Calculated properties

PET-OMat-S (machine-learned potential) gives TaWAs2 in Pmm2 (-3.6% biaxial strain in the (100) plane, other dimensions held) an E_strained − E_unstrained of 71.20 meV atom⁻¹ and a mean in-plane stress σ_∥ (positive = tensile) of -20.44 GPa.
GGA-PBEsol predicts that Na₁₂Hg₂CuAgO₈ in Amm2 (remark: doubtful: it includes the strain energy of another functional's geometry) has a heat of formation of -1.02 eV per atom.
GGA-PBEsol gives a nanosheet of TiSnS₂Se₂ (remark: doubtful) a CBM depth below vacuum of 5.50 eV.
GGA-PBEsol predicts that CaTiO₃ in P4mm (remark: without LO-TO splitting) has an ω_max(Γ) of 652 1/cm.
PET-MAD-S 1.6 (machine-learned potential) predicts that Mg₆S₃Se₂Te in P3m1 has a lowest optical-branch frequency at the BZ center (negative for an imaginary mode) of 33.39 1/cm.
GGA-PBE gives SrCoSO₂ in P4/mmm a magnetic moment of 0.00 Bohr magnetons per atom.
SevenNet-0 (machine-learned potential) predicts that monoclinic BaBiO3 in C2/m (+2.25% shear strain between [010] and [001]) has an E_strained − E_unstrained of 1.319 meV atom⁻¹ and a tangential stress of 1.083 GPa.
GGA-PBE predicts that SrCuOS in Pmmm (on the lattice of CaCuOS) (remark: doubtful) has a DOS within ~0.2 eV of E_F of 0.265 states/eV per atom.
GGA-PBEsol predicts that IrCo₂NiGe₄ in P4/mmm has a mean atomic volume of 12.6 Å³/atom.
rVV10 predicts that Sn₂PtS₃Se₃ in Cm (+2.4% biaxial strain in the (001) plane, other dimensions held) has an E_strained − E_unstrained of 12.68 meV atom⁻¹ and a mean in-plane stress σ_∥ (positive = tensile) of 3.396 GPa.
GFN1-xTB (tight binding) gives InP (+2% biaxial strain in the (001) plane, other dimensions held) (remark: without LO-TO splitting) an ω_max(Γ) of 311 1/cm. In experiments on unstrained InP (zinc blende, F-43m), the highest zone-centre phonon is 305 cm⁻¹ (single crystal, 300 K, Raman scattering).
r2SCAN meta-GGA gives thortveitite-type Mn₂P₂O₇ in C2/m (+0.5% biaxial strain in the (100) plane) a maximum site-projected spin moment of 4.571 μ_B.